With HSE06, we obtain for Sb substituting for Te in Zn4Se3Te (Amm2) (1 in 4) a calculated max. energy gap near E$_{F}$ of 0.833 eV and a calculated E$_{gap}$ (HOMO-LUMO) of 0.000 eV.
With HSE06, we obtain for an iridium atom occupying a silicon lattice site (site 1 of 2) in SiO$_{2}$ (Ibam, No. 72) (doped with 16.7% iridium) a calculated max. energy gap near E$_{F}$ of 2.092 eV, a calculated E$_{gap}$ (HOMO-LUMO) of 2.092 eV, a total spin moment per cell of 1 μ_B and a max. atomic spin moment m$_{s}$ of 0.478 μ_B. In the lab, undoped SiO2 (quartz, P3121) shows a band gap of 9.0 eV (approximate).
With LDA, we obtain for a neutral vacancy on the oxygen sublattice (site 9 of 12) in MoO$_{3}$ (P1, No. 1) (32 atoms per supercell) a calculated max. energy gap near E$_{F}$ of 1.393 eV and a calculated E$_{gap}$ (HOMO-LUMO) of 0.000 eV. In the lab, undoped MoO3 (Pnma) shows a band gap of 2.9 eV.
Calculations on Hg substituting for Cd (site 1 of 2) in CdZnS2 (Cm) (1 in 8) with PBEsol yield a calculated max. energy gap near E$_{F}$ of 1.251 eV and a calculated E$_{gap}$ (HOMO-LUMO) of 1.251 eV.
With HISS, we obtain for V substituting for Al in AgAlTe2 (I-42d) (1 in 8) a calculated max. energy gap near E$_{F}$ of 1.925 eV, a calculated E$_{gap}$ (HOMO-LUMO) of 1.925 eV, a total spin moment per cell of 2 μ_B and a max. atomic spin moment m$_{s}$ of 2.128 μ_B. When undoped AgAlTe2 (I-42d) is measured, the band gap is 2.35 eV.
Calculations on a tantalum atom occupying a tin lattice site in SnSr$_{2}$O$_{4}$ (Cmce, No. 64) (1/4 substitution) with r²SCAN+D3(BJ)-ATM yield a calculated max. energy gap near E$_{F}$ of 3.678 eV and a calculated E$_{gap}$ (HOMO-LUMO) of 0.000 eV. When undoped SnSr2O4 (Cmce) is measured, the optical gap is 4.6 eV (roughly, at an unstated temperature, by optical absorption).
With HSE06, we obtain for the neutral copper interstitial in CrRbSe$_{2}$ (R3m, No. 160) (28 atoms per supercell) a calculated max. energy gap near E$_{F}$ of 0.994 eV, a calculated E$_{gap}$ (HOMO-LUMO) of 0.287 eV, a total spin moment per cell of 22 μ_B and a max. atomic spin moment m$_{s}$ of 3.391 μ_B.
Calculations on a neutral vacancy on the oxygen sublattice (site 4 of 4) in ordered LuTa$_{0.5}$Nb$_{0.5}$O$_{4}$ (P2, No. 3) (24 atoms per supercell) with DD-RSH-CAM yield a calculated max. energy gap near E$_{F}$ of 3.638 eV and a calculated E$_{gap}$ (HOMO-LUMO) of 2.810 eV.
With DD-r²SCANH, we obtain for Ga$_{3}$BAs$_{4}$ (P1, No. 1) a calculated max. energy gap near E$_{F}$ of 1.029 eV and a calculated E$_{gap}$ (HOMO-LUMO) of 1.029 eV.
With PBE0, we obtain for HgAg$_{2}$O$_{4}$ (I4$_{1}$/a, No. 88) a calculated max. energy gap near E$_{F}$ of 2.553 eV and a calculated E$_{gap}$ (HOMO-LUMO) of 2.553 eV.
With DD-RSH-CAM, we obtain for Ru substituting for Si in ZrSiO4 (I41/amd) (1 in 8) (remark: doubtful) a calculated max. energy gap near E$_{F}$ of 3.890 eV. Measurements on undoped ZrSiO4 (body-centred tetragonal, I41/amd) find a band gap of 6.5 eV (approximate experimental value).
Calculations on a two-dimensional crystal of Mo$_{3}$S$_{5}$Te with HSE06 yield a calculated max. energy gap near E$_{F}$ of 2.162 eV and a calculated E$_{gap}$ (HOMO-LUMO) of 2.162 eV.
Calculations on KB$_{2}$SbO$_{6}$ (R$\bar{3}$, No. 148) with HSE06 yield a calculated max. energy gap near E$_{F}$ of 5.536 eV and a calculated E$_{gap}$ (HOMO-LUMO) of 5.536 eV.
Calculations on a sulfur atom occupying a selenium lattice site in Zn$_{3}$Se$_{2}$Te (I$\bar{4}$m2, No. 119) (1/10 substitution) with DD-PBE0 yield a calculated max. energy gap near E$_{F}$ of 1.983 eV and a calculated E$_{gap}$ (HOMO-LUMO) of 1.983 eV.
Calculations on AlInMgSe$_{4}$ (I$\bar{4}$, No. 82) with HSE06 yield a calculated max. energy gap near E$_{F}$ of 2.843 eV and a calculated E$_{gap}$ (HOMO-LUMO) of 2.843 eV.
Calculations on an indium atom occupying a calcium lattice site in sodalite-type Al$_{6}$Ca$_{4}$O$_{13}$ (1/8 substitution) with DD-RSH-CAM (remark: doubtful) yield a calculated max. energy gap near E$_{F}$ of 3.065 eV.
Calculations on an aluminum atom occupying a titanium lattice site in Ti$_{2}$V$_{2}$O$_{7}$ (C2/m, No. 12) (1/6 substitution) with r²SCAN0 yield a calculated max. energy gap near E$_{F}$ of 1.917 eV, a total spin moment per cell of 11 μ_B and a max. atomic spin moment m$_{s}$ of 1.655 μ_B.
Calculations on a neutral vacancy on the copper sublattice in CuSeO$_{4}$ (C2/c, No. 15) (36 atoms per supercell) with HSE06 (remark: doubtful) yield a calculated max. energy gap near E$_{F}$ of 1.424 eV.
Calculations on a neutral barium self-interstitial in cubic SnBaO$_{3}$ (40 atoms per supercell) with mBJ yield a calculated max. energy gap near E$_{F}$ of 2.157 eV and a calculated E$_{gap}$ (HOMO-LUMO) of 0.000 eV. In the lab, undoped SnBaO3 (perovskite, Pm-3m) shows a band gap of 3.1 eV.
Calculations on AgHS (C2/m, No. 12) with HSE06 yield a calculated max. energy gap near E$_{F}$ of 1.680 eV and a calculated E$_{gap}$ (HOMO-LUMO) of 1.680 eV.
With PBEsol, we obtain for AgCuZnSnSe4 (I-4) a calculated max. energy gap near E$_{F}$ of 0.268 eV and a calculated E$_{gap}$ (HOMO-LUMO) of 0.030 eV. In experiments on AgCuZnSnSe4 (alloy, I-4), the band gap is 1.12 eV (film).
With MVS, we obtain for Sn$_{5}$O$_{6}$ (P2$_{1}$/c, No. 14) a calculated max. energy gap near E$_{F}$ of 1.625 eV and a calculated E$_{gap}$ (HOMO-LUMO) of 1.625 eV.
With PBEsol, we obtain for a neutral molybdenum self-interstitial in MoFr$_{2}$OCl$_{5}$ (I4mm, No. 107) (36 atoms per supercell) (remark: doubtful) a calculated max. energy gap near E$_{F}$ of 0.245 eV.
With rVV10, we obtain for a cadmium atom occupying a zinc lattice site in ZnC$_{2}$O$_{4}$ (P2$_{1}$/c, No. 14) (1/4 substitution) a calculated max. energy gap near E$_{F}$ of 3.174 eV and a calculated E$_{gap}$ (HOMO-LUMO) of 3.174 eV.
With vdW-DF2, we obtain for a germanium atom occupying a gallium lattice site (site 1 of 3) in Al$_{4}$Ga$_{3}$N$_{7}$ (Cm, No. 8) (1/6 substitution) a calculated max. energy gap near E$_{F}$ of 3.156 eV and a calculated E$_{gap}$ (HOMO-LUMO) of 0.000 eV.
With LAK, we obtain for a cesium atom occupying a rubidium lattice site (next to 1 S and 5 Se) in ordered RbSbS$_{0.5}$Se$_{1.5}$ (P1, No. 1) (1/8 substitution) a calculated max. energy gap near E$_{F}$ of 1.713 eV and a calculated E$_{gap}$ (HOMO-LUMO) of 1.713 eV.
With HSE06, we obtain for BaCaZnTe3 (Cmcm) a calculated max. energy gap near E$_{F}$ of 2.094 eV and a calculated E$_{gap}$ (HOMO-LUMO) of 2.094 eV.
With LDA, we obtain for a neutral tantalum-on-lead antisite defect in TaAlPb$_{2}$O$_{6}$ (R$\bar{3}$, No. 148) (40 atoms per supercell) a calculated max. energy gap near E$_{F}$ of 2.421 eV and a calculated E$_{gap}$ (HOMO-LUMO) of 0.000 eV.
Calculations on a tellurium atom occupying a selenium lattice site (site 1 of 7) in a sheet of ordered In$_{0.25}$Ga$_{0.75}$Se$_{0.875}$S$_{0.125}$ (1/14 substitution) with HSE06 yield a calculated max. energy gap near E$_{F}$ of 2.505 eV and a calculated E$_{gap}$ (HOMO-LUMO) of 2.505 eV.
Calculations on a copper atom occupying a scandium lattice site in Sc$_{4}$C$_{3}$ (I$\bar{4}$3d, No. 220) (1/16 substitution) with HSE06 yield a calculated max. energy gap near E$_{F}$ of 0.785 eV and a calculated E$_{gap}$ (HOMO-LUMO) of 0.000 eV.
With TM, we obtain for the neutral oxygen interstitial in chalcopyrite ZnGeN$_{2}$ (32 atoms per supercell) a calculated max. energy gap near E$_{F}$ of 1.362 eV and a calculated E$_{gap}$ (HOMO-LUMO) of 1.362 eV. In experiments on undoped ZnGeN2 (orthorhombic, Pna21), the band gap is 3.3 eV (direct).
With HSE06, we obtain for a neutral vacancy on the oxygen sublattice (site 4 of 4) in ordered Mg$_{0.125}$Zn$_{0.875}$O (C2, No. 5) (32 atoms per supercell) a calculated max. energy gap near E$_{F}$ of 2.619 eV and a calculated E$_{gap}$ (HOMO-LUMO) of 2.619 eV.